Simulation summary

According to r2SCAN+D3(BJ), ruthenium tetraoxide (space group C2/c, monoclinic) ((100)-plane biaxial strain: -1%) has an atomic volume of 14.3 Å3/atom.

According to PET-OMat-S+D3(BJ) (machine-learned potential), C22H24S2 (space group P-1, triclinic) (external pressure of 1.5 GPa) has an atomic volume of 8.2 Å3/atom. In experiments on C22H24S2 (P-1) at ambient pressure, the volume is 9.79 Å³/atom (300 K, diffraction).

At the PBEsol level, WTi2Si2C5 (space group R3m) shows an atomic volume of 11.8 Å3/atom.

According to PBEsol, Cu8SnGe (space group P422) has an atomic volume of 14.0 Å3/atom.

At the PBEsol level, TiAgAl3 (space group P3m1) (at 15 GPa) shows an atomic volume of 15.7 Å3/atom.

At the SevenNet-0 (machine-learned potential) level, Ni4Au5 (space group I4/mmm, tetragonal) (remark: doubtful: it relaxed to a cell whose proportions differ from the given one's by over 8%) shows an atomic volume of 14.9 Å3/atom.

At the PBEsol level, W5Co (space group Cmmm) shows an atomic volume of 14.9 Å3/atom.

According to r2SCAN, TiPt8 (space group I4/mmm, tetragonal) (under uniaxial strain of +1% in the [001] direction) has an atomic volume of 15.2 Å3/atom. Measurements on unstrained TiPt8 (I4/mmm) find a volume of 14.96 Å³/atom (diffraction).

At the r2SCAN level, Mg2AgO6I (space group R3) (R3 order with 100% unlike pairs) shows an atomic volume of 11.7 Å3/atom.

According to PBEsol, Hf3Zr2MnGaSb2 (space group Amm2) (spins ferromagnetic) has an atomic volume of 20.5 Å3/atom.

According to r2SCAN, Ga4AlN2As3 (space group R3m, rhombohedral) has an atomic volume of 17.7 Å3/atom.

According to HSE06+D3(BJ), C6H2B2Cl2O4 (space group P-1, triclinic) (external pressure of 2 GPa) has an atomic volume of 11.5 Å3/atom. Experiment gives C6H2B2Cl2O4 (P-1) at ambient pressure a volume of 13.04 Å³/atom (100 K, diffraction).

According to PBEsol, NiCu6 (space group C2/m) (-0.75% uniaxial strain along [010]) has an atomic volume of 11.1 Å3/atom.

At the rMS-RPBEl level, SnAu2GeP4 (space group I-42m, tetragonal) shows an atomic volume of 22.1 Å3/atom.

According to MACE-MPA-0 (machine-learned potential), Nb2MnFeIr2Al2 (space group P-4m2, tetragonal) ((001)-plane biaxial strain: -0.75%) has an atomic volume of 14.3 Å3/atom.

At the PBEsol level, Cd3HgS2Te2 (space group Pmm2, orthorhombic) shows an atomic volume of 29.3 Å3/atom.